* KTlCu<sub>2</sub>S<sub>2</sub> in P4/nmm, no. 129: HSE calculated band gap 0.00 eV
* CaLaF<sub>5</sub> in P2<sub>1</sub>2<sub>1</sub>2<sub>1</sub>, no. 19, no spin: r²SCAN calculated band gap 6.92 eV
* AgAsF<sub>6</sub> in R-3m, no. 166: HSE calculated band gap 4.79 eV
* ordered Mg<sub>0.5</sub>Zn<sub>0.5</sub>O in P4/mmm, no. 123: HSE calculated band gap 3.50 eV [experiment: Mg0.5Zn0.5O (alloy): band gap 4.5 eV (film, metastable solid solution)]
* RePS in Pmn2<sub>1</sub>, no. 31: HSE calculated band gap 0.00 eV
* PdF<sub>3</sub> in P4<sub>2</sub>nm, no. 102: r²SCAN calculated band gap 1.11 eV
* NaTaCl<sub>6</sub> in P312, no. 149: HSE calculated band gap 4.03 eV
* PdSnBr<sub>6</sub> in R3, no. 146: HSE calculated band gap 0.79 eV
* half-Heusler LiMgP in F-43m: HSE calculated band gap 2.15 eV [experiment: band gap 2.3 eV (cubic MgAgAs type (C1b, half-Heusler), powder, 300 K, UV-Vis diffuse reflectance)]
* CsH<sub>3</sub> in R3m, no. 160: HSE calculated band gap 4.22 eV
* 1T-SiTe<sub>2</sub> in P-3m1, no. 164: HSE calculated band gap 0.00 eV
* KF in Fm-3m: an optimally tuned hybrid calculated band gap 11.56 eV [experiment: band gap 11.0 eV (rock-salt, approximate)]